First-principles data

PBEsol gives IrGe [P213] a volume per atom of 14 Å³ per atom. Experimentally, IrGe (Pnma) has a volume of 15.37 Å³/atom (diffraction).

BLYP gives the (010) surface plane of YScGe$_{2}$ [Pmc2$_{1}$] (16.7 Å slab) (remark: doubtful: it includes the strain energy of another functional's geometry) a surface energy γ of 1.1 J/m^2.

r2SCAN gives Ga substituting for Al in YMnAlS4 [Imma] (1 in 4) (remark: not the ground state) a net spin magnetisation per cell of 19.98 μ_B and a maximum atom-resolved spin moment of 4.497 μ_B.

PET-OMAD-S (machine-learned potential) predicts that a neutral Si vacancy in CaYPd5Si2 [P4/mmm] (36-atom cell, from the pure elements) has a defect formation energy of 2.4 eV.

r2SCAN+rVV10 predicts that GeSb2Te4 [R3m] has a cell length a of 4.223 angstrom and a cell length c of 42.87 angstrom.

HSE06 gives Mg$_{3}$ZnIn$_{4}$As$_{4}$Se$_{4}$ [R3m] a calculated bandgap of 1.3 eV.

PBEsol predicts that neutral V$_{\mathrm{Ta}}$ in Ta$_{3}$Ni [Pm$\bar{3}$n] (32-site supercell) has an electronic density of states near the Fermi level (within about 0.4 eV) of 0.883 states/eV per atom.

LDA gives the (100) surface plane of K$_{2}$TlPO$_{4}$ [Imm2] (5.7 Å slab) a valence band maximum below the vacuum level of 3.4 eV.